Computed values

## LaAlF6 [Fm-3m, No. 225]
DFT (r2SCAN) results
bulk modulus B: 87 GPa

## Ru6Al5Ge [Cmmm, No. 65]
DFT (r2SCAN) results
bulk modulus B: 227 GPa

## nickel(III) fluoride [R-3, No. 148]
r2SCAN+U results
bulk modulus B: 57 GPa

## SrMg2InGa [I4mm, No. 107]
DFT (r2SCAN) results
bulk modulus B: 42 GPa

## Mg2Ir3Si [R-3m, No. 166]
DFT (r2SCAN) results
bulk modulus B: 192 GPa

## TaNbV4 [F-43m]
DFT (r2SCAN) results
bulk modulus B: 202 GPa

## VO2 [C2/c]
r2SCAN+U results
bulk modulus B: 102 GPa
experiment: VO2 (monoclinic M1, P21/c): bulk modulus = 213 GPa (300 K, high-pressure powder XRD)

## Sc5Ni4Al [P4/mmm, No. 123]
DFT (r2SCAN) results
bulk modulus B: 107 GPa